Calculated properties

| Formula | Space group | System | Method | Remark | Calculated smallest valence-to-conduction band separation at the same k-point [eV] | experiment |
|---|---|---|---|---|---|---|
| ThOTe | P4/nmm | r2SCAN-optimized structure | HSE06 | it relaxed far from the starting structure | 1.42 | optical gap = 1.45 eV (at an unstated temperature, by optical absorption, on a single crystal) |